First-principles data

| formula | space group | observed | functional | atomic volume [Å³ per atom] |
|---|---|---|---|---|
| monoclinic ordered Ta₀.₅Nb₀.₅N | No. 7 | - | SevenNet-0+D3(BJ) (machine-learned potential) | 11 |
| rock-salt titanium monocarbide | - | volume 10.13 Å³/atom (diffraction) | MS2 | 10 |